Calculated properties

At the DFT (r2SCAN) level, Zr₁₀Rh₉Bi₁₀ (C222) shows a theoretical band gap of 0.00 eV.

According to r²SCAN+rVV10, V₂W₈Mo₂O₃₅ (P-1) has a density of 6.17 g/cm³, an energy above competing phases of 28 meV/atom and a cohesive energy of 6.31 eV/atom.

According to DFT (r2SCAN), Co₂Be₃ (R-3m) has a volume of 8.7 Å³ per atom.

At the hybrid DFT (HSE06) level, SrHfGe2O7 (C2) shows a theoretical least direct gap of 5.72 eV.

According to DFT (r2SCAN), Hf₃Ge (P4₂/n) has a theoretical band gap of 0.00 eV. Experimentally, it has a band gap of 0 eV (metallic, no gap).

According to DFT (r2SCAN), BaPd₃O₄ (Pm-3n) has a shear modulus of 72 GPa and a Young's modulus of 187 GPa.

At the DD-r²SCANH with spin-orbit coupling level, CaCdIn₄Se₄S₄ (F-43m) shows a theoretical band gap of 2.03 eV.

At the hybrid DFT (HSE06) level, LiInO2 (P2) shows a theoretical least direct gap of 3.35 eV and a theoretical band gap with spin-orbit coupling of 3.07 eV. As measured, LiInO2 (tetragonal, I41/amd) has a band gap of 4.0 eV (powder, UV-vis diffuse reflectance).

According to DFT (r2SCAN), Pt₄Si₇ (P-43m) has an energy of formation of -0.44 eV per atom.

At the DFT (r2SCAN) level, a (100)-oriented surface of TaIrAs (Pnma) shows a work function of 4.17 eV.

At the a learned potential, on slabs that it relaxed and DFT didn't level, DyFeSi (P4/nmm) (face: (0 0 1)) shows a mean surface energy of the equilibrium shape, from slabs that a learned potential relaxed and DFT didn't of 1.44 J/m², a share of the equilibrium shape on its main form of face, from slabs that a learned potential relaxed and DFT didn't of 45 %, a flatness of the equilibrium shape, from slabs that a learned potential relaxed and DFT didn't of 1.86, an elongation of the equilibrium shape, from slabs that a learned potential relaxed and DFT didn't of 1, a sphericity of the equilibrium shape, from slabs that a learned potential relaxed and DFT didn't of 0.86 and a share of the equilibrium shape on {001}, from slabs that a learned potential relaxed and DFT didn't of 45 %.

According to DFT (r2SCAN), Pd₃As₄P₂ (Pca2₁) has a net moment of 0.00 μB per atom.

At the DFT (r2SCAN) level, InBO₂ (P-3m1) shows a net moment of 0.00 μB per atom.

According to r²SCAN+rVV10, Tl₂HfO₃ (Cmcm) has a density of 9.65 g/cm³, an energy above competing phases of 159 meV/atom and a cohesive energy of 5.44 eV/atom.

At the DFT (r2SCAN) level, Ta₂IrAl₃ (Cmcm) shows a bulk modulus of 202 GPa.

At the r²SCAN+rVV10 level, CoAlTe (C2/m) shows a theoretical least direct gap of 0.31 eV.

According to DFT (r2SCAN), a (110)-oriented surface of K₂NbF₇ (P2₁/c) has a surface energy of 0.26 J/m².

According to DFT (r2SCAN), ZnSc₅Nb₆O₂₄ (P-1) has a volume of 11.7 Å³ per atom.

At the r²SCAN+rVV10 level, In₂₃TcAs₇Te₂₄Se (Cm) shows a theoretical band gap of 0.14 eV.

According to r²SCAN+rVV10, RbLiBa2Th4CO3F12 (Cmmm) has a bulk modulus of 97 GPa.

At the r²SCAN+rVV10 level, the (010) surface of PtSiS (Pca21) shows a surface energy of 0.96 J/m².

According to hybrid DFT (HSE06), a neutral O-site vacancy in Sc₃Ga₅O₁₂ (Ia-3d) (O-rich chemical potentials) has a defect formation energy of 4.27 eV.

According to PBEsol ΔSCF, scaled to measurement, CaAlO(BO₃) (Ccc2) has an estimated energy of Ce³⁺'s lowest 4f-5d absorption of 3.70 eV.

According to DFT-PBEsol, SrAgAs (F-43m) has an energy of formation of -0.55 eV per atom.

According to DFT (r2SCAN), Ag₈HgV₇F₄₈ (P2₁/m) has a volume of 14.8 Å³ per atom.

At the RPBE level, the (001) surface of Ir6ZnAl5 (P4/mmm) shows an adsorption energy of H by RPBE of -0.60 eV, an adsorption energy of OH by RPBE of -0.30 eV and an adsorption energy of H less that of OH by RPBE of -0.30 eV.

At the DFT-PBEsol level, hR24-WB₃ shows a shear modulus of 249 GPa and a Young's modulus of 585 GPa.

At the DFT (r2SCAN) level, MgCoIr (Cmcm) shows a volume of 14.5 Å³ per atom.

At the G0W0 from r²SCAN level, NaSrP (P-62m) shows a least direct gap by G0W0 from r2SCAN of 2.48 eV and an excess of the least direct gap over the band gap by G0W0 from r2SCAN of 0.00 eV.

According to DFT-PBEsol, OsAs₂Se (P2₁/c) (elements: metals) has an energy of the cheapest swap of two unlike atoms of 5.24 eV.

According to DFT (r2SCAN), Ta₁₂Sb₃Se₂ (Cmmm) (remark: the magnetic order is undecided) has a largest atomic moment of 0.44 μB, a magnetisation of 0.00 T, a size of the spin polarisation at Fermi level of 0.00 % and a lead of parallel spins over the best other order of 0.0 meV per magnetic atom.

At the DFT (r2SCAN) level, V₄B₁₁ (Cmmm) (NSP calculation) shows a density of 4.58 g/cm³, a cohesive energy of 6.26 eV/atom and a states at Fermi level of 0.348 per eV per atom.